Al₃AsP₂ (space group P3m1); DFT (PBEsol); computed maximum bandgap in the neighbourhood of the Fermi energy 1.223 eV; computed occupied-unoccupied gap 1.223 eV
AlIn2GaP4 (space group Pm); PBEsol+D3(BJ); computed maximum bandgap in the neighbourhood of the Fermi energy 1.232 eV; computed occupied-unoccupied gap 1.232 eV [experiment: Al0.25Ga0.25In0.5P (alloy, F-43m): band gap = 2.25 eV (disordered alloy, at direct-indirect crossover composition)]
Li2GeTeO6 (space group R3), neutral Te vacancy, 40-atom cell; PBE0@PBE (remark: doubtful); computed maximum bandgap in the neighbourhood of the Fermi energy 2.677 eV [experiment: undoped Li2GeTeO6 (R3): band gap = 4.65 eV (powder, diffuse reflectance)]
gamma-tungstic oxide, neutral tungsten vacancy (site 1 of 2), 32-atom cell; DFT-LDA; computed maximum bandgap in the neighbourhood of the Fermi energy 0.669 eV; computed occupied-unoccupied gap 0.436 eV [experiment: WO3 (P21/c): band gap = 2.6 eV (n-type)]
aluminum yttrium oxide (AlYO₃) (space group P3m1); HSE06 hybrid DFT; computed maximum bandgap in the neighbourhood of the Fermi energy 4.127 eV; computed occupied-unoccupied gap 4.127 eV
CaCdF4 (space group Pmmn), Ag substituting for Ca, 1 in 4; HSE06@PBE; computed maximum bandgap in the neighbourhood of the Fermi energy 2.484 eV; computed occupied-unoccupied gap 2.351 eV; cell spin magnetic moment 1 Bohr magnetons; largest atomic spin magnetic moment 0.566 Bohr magnetons
SiC (carborundum) (space group P3m1), carbon-site nitrogen (site 2 of 5), 1 in 20; GFN1-xTB (tight binding); computed maximum bandgap in the neighbourhood of the Fermi energy 1.863 eV; computed occupied-unoccupied gap 0.000 eV [experiment: undoped SiC (α, P63mc): band gap = 3.0 eV (300 K)]
InAl6P5As2 (space group Imm2); PBEsol0; computed maximum bandgap in the neighbourhood of the Fermi energy 2.501 eV; computed occupied-unoccupied gap 2.501 eV
GaS (gallium monosulfide) (space group R3̄m), neutral sulfur vacancy, under +2.4% of biaxial strain in the (0001) plane, 52-atom cell; r2SCAN+D4; computed maximum bandgap in the neighbourhood of the Fermi energy 0.952 eV; computed occupied-unoccupied gap 0.952 eV [experiment: GaS (3-layer polytype, R-3m): band gap = 2.55 eV (film, room-temperature photoluminescence)]
gallium aluminum oxide (GaAlO₃) (space group Cc); DFT (PBEsol); computed maximum bandgap in the neighbourhood of the Fermi energy 3.309 eV; computed occupied-unoccupied gap 3.309 eV [experiment: GaAlO3 (alloy, R-3c): band gap = 6.45 eV (film, XPS energy-loss onset)]
Ga2AlPAs2 (space group Pm), neutral Ga interstitial, 24-atom cell; DFT (PBEsol); computed maximum bandgap in the neighbourhood of the Fermi energy 0.328 eV; computed occupied-unoccupied gap 0.000 eV
yttrium scandium aluminum nitride (YScAlN₃) (space group P3m1); DFT (PBE); computed maximum bandgap in the neighbourhood of the Fermi energy 0.389 eV; computed occupied-unoccupied gap 0.389 eV
zinc-blende GaP (space group F-43m); PBE0@PBE; computed maximum bandgap in the neighbourhood of the Fermi energy 2.858 eV; computed occupied-unoccupied gap 2.858 eV [experiment: band gap = 2.26 eV (approximate)]
CdSSeZn (space group R3m), sulfur-site phosphorus, 25% P; r2SCAN meta-GGA; computed maximum bandgap in the neighbourhood of the Fermi energy 1.245 eV; computed occupied-unoccupied gap 0.000 eV [experiment: Cd0.5Zn0.5S0.5Se0.5 (wurtzite, P63mc): band gap = 2.45 eV (film, 300 K, optical transmission)]
SSeW (space group P6̄m2); r2SCAN meta-GGA; computed maximum bandgap in the neighbourhood of the Fermi energy 0.934 eV; computed occupied-unoccupied gap 0.934 eV [experiment: SSeW (P3m1): optical gap = 1.89 eV (film, 1 layer, 4 K, reflectance contrast and photoluminescence)]
AsGaInSb (space group R3m), neutral gallium on the indium site, 28-atom cell; B3LYP; computed maximum bandgap in the neighbourhood of the Fermi energy 0.808 eV; computed occupied-unoccupied gap 0.808 eV
HfSnO4 (space group Cmmm), under +1.6% of biaxial strain in the (100) plane ({110} on the underlying tetragonal axes); HSE06@PBE; computed maximum bandgap in the neighbourhood of the Fermi energy 3.755 eV; computed occupied-unoccupied gap 3.755 eV
ScInN2 (space group R-3m), neutral N vacancy (next to 3 In and 3 Sc), 32-atom cell; r2SCAN meta-GGA; computed maximum bandgap in the neighbourhood of the Fermi energy 1.068 eV; computed occupied-unoccupied gap 0.000 eV
Ga2TeSe (space group P63mc), S substituting for Se, 1 in 8; r2SCAN+D3(BJ); computed maximum bandgap in the neighbourhood of the Fermi energy 0.915 eV; computed occupied-unoccupied gap 0.915 eV [experiment: GaTe0.5Se0.5 (alloy, monoclinic, C2/m): band gap = 1.8 eV (nanostructure, photoluminescence)]
LuTaO₄ (lutetium orthotantalate) (space group P2/c), tantalum-site iridium, 1 in 4; HSE06 hybrid DFT; computed maximum bandgap in the neighbourhood of the Fermi energy 2.167 eV; computed occupied-unoccupied gap 1.524 eV; cell spin magnetic moment 2 Bohr magnetons; largest atomic spin magnetic moment 1.175 Bohr magnetons
CsIO₃ (caesium iodate) (space group R3m), oxygen-site phosphorus, 1 in 27; r2SCAN meta-GGA; computed maximum bandgap in the neighbourhood of the Fermi energy 1.296 eV; computed occupied-unoccupied gap 0.934 eV [experiment: undoped CsIO3 (R3m): band gap = 4.2 eV (powder)]
Tl₃AsSe₃ (thallium arsenic selenide) (space group R3m), neutral arsenic vacancy, 28-atom cell; r2SCAN meta-GGA; computed maximum bandgap in the neighbourhood of the Fermi energy 0.768 eV; computed occupied-unoccupied gap 0.000 eV [experiment: undoped Tl3AsSe3 (R3m): band gap = 1.3 eV]
Ca2GeO4 (space group P21/c), neutral O vacancy (site 4 of 4), 28-atom cell; HSE06 hybrid DFT; computed maximum bandgap in the neighbourhood of the Fermi energy 4.228 eV; computed occupied-unoccupied gap 4.228 eV
GeSi2 (space group P-1); GFN1-xTB (tight binding); computed maximum bandgap in the neighbourhood of the Fermi energy 0.362 eV; computed occupied-unoccupied gap 0.362 eV